Computed values

| Compound | Symmetry | System | Theory | Computed E_gap [eV] | experimental value |
|---|---|---|---|---|---|
| AgZnBiS4 | I-4 | at 0.5 GPa | HSE | 0.8 | - |
| In2Ga2P3As | No. 160 | +3% uniaxial strain along [0001], other dimensions held | rSCAN | 0.3 | - |
| CrGaF5 | Immm | +4.5% biaxial strain in the (010) plane | GGA-PBEsol | 0.0 | - |
| BaFe2PAs | No. 107 | - | LAK | 0.0 | - |
| YInAlN3 | No. 107 | at 10 GPa | GGA-PBEsol | 0.9 | - |
| Cr3Te4 | No. 12 | -3% biaxial strain in the (010) plane | GGA-PBE | 0.0 | - |
| α-PbO | No. 129 | - | HSE | 2.0 | band gap = 1.9 eV (tetragonal, indirect) |
| MgZnO2 | No. 166 | - | WC | 2.6 | MgZnO2 (alloy, P63mc): band gap = 4.5 eV (film) |
| W3Mo2 | No. 69 | -2% biaxial strain in the (001) plane | revTPSS | 0.0 | - |
| W2SSe3 | P-3m1 | - | HSE06@PBE | 1.0 | - |
| Na4NiPdAs4 | No. 12 | - | SCAN | 0.0 | - |
| HfZrO4 | Pc | - | GW (G0W0@PBEsol) | 5.6 | - |
| L12 Pt3Mn | - | on the lattice of Pt3Zn | MS2 | 0.0 | - |
| w-BN | - | +2% uniaxial strain along [0001] | GW (G0W0@PBE) | 6.8 | unstrained BN (phase not stated): band gap = 5.9 eV (298 K) |
| BaCaHfZrO6 | No. 82 | +1% biaxial strain in the (100) plane, other dimensions held | r²SCAN | 4.3 | - |
| Sr2RuNbO6 | P4/mbm | - | HSE | 0.0 | - |